{"formula": "AlB2N3", "sg": "Cm", "xc": "r2SCAN+rVV10", "cell volume per atom [Å³ per atom]": 9}
{"formula": "monoclinic SnGe3S2Se6", "sg": "Pm, monoclinic", "xc": "rVV10", "cell volume per atom [Å³ per atom]": 24}
{"formula": "cubic Sr4Zn", "sg": "Pm-3m, cubic", "xc": "r2SCAN meta-GGA", "cell volume per atom [Å³ per atom]": 50}
{"formula": "monoclinic NbTaC", "sg": "P2_1/m, monoclinic", "xc": "HSE06 hybrid DFT", "cell volume per atom [Å³ per atom]": 14}
{"formula": "rhombohedral CdBe3SeTe3", "sg": "R3m, rhombohedral", "case": "2 GPa", "xc": "HSE06 hybrid DFT", "cell volume per atom [Å³ per atom]": 23}
{"formula": "orthorhombic Si2Se", "sg": "Cmcm, orthorhombic", "case": "2 GPa", "xc": "vdW-DF-C09", "cell volume per atom [Å³ per atom]": 22}
{"formula": "monoclinic iron(II) diphosphate", "sg": "C2/m, monoclinic", "xc": "MACE-MPA-0 (machine-learned potential)", "remark": "doubtful: it relaxed to a cell whose proportions differ from the given one's by over 8%", "cell volume per atom [Å³ per atom]": 12, "experimental value": "Fe2P2O7 (P21/c): volume = 11.11 Å³/atom (298 K, diffraction)"}
{"formula": "GeSi3", "sg": "R3m", "xc": "GFN1-xTB (tight binding)", "cell volume per atom [Å³ per atom]": 23}
{"formula": "alpha-SnS", "sg": "Pnma", "case": "at 1.5 GPa", "xc": "vdW-DF3-opt1", "cell volume per atom [Å³ per atom]": 23, "experimental value": "SnS (Pnma) at ambient pressure: volume = 24.54 Å³/atom (diffraction)"}
{"formula": "Ba2PbV6O18", "sg": "C222", "xc": "r2SCAN meta-GGA", "cell volume per atom [Å³ per atom]": 15}
{"formula": "monoclinic Sn4SiGe3", "sg": "Cm, monoclinic", "xc": "SOGGA", "cell volume per atom [Å³ per atom]": 28}
{"formula": "hexagonal LaNi3Zn2", "sg": "P6/mmm, hexagonal", "xc": "BEEF-vdW", "cell volume per atom [Å³ per atom]": 16}
{"formula": "HfSn2S2Se4", "sg": "P3m1", "xc": "rVV10", "cell volume per atom [Å³ per atom]": 25}
{"formula": "tetragonal Hg2SSe", "sg": "I4_1/amd, tetragonal", "case": "2 GPa", "xc": "r2SCAN meta-GGA", "cell volume per atom [Å³ per atom]": 22}
{"formula": "tetragonal Ir3In2Al", "sg": "P4/mmm, tetragonal", "case": "(001) biaxial strain, ε = +2.4%", "xc": "r2SCAN+SOC", "cell volume per atom [Å³ per atom]": 16}
{"formula": "tetragonal MoSbBi", "sg": "I4/mmm, tetragonal", "case": "2 GPa", "xc": "r2SCAN+D3(BJ)", "cell volume per atom [Å³ per atom]": 24}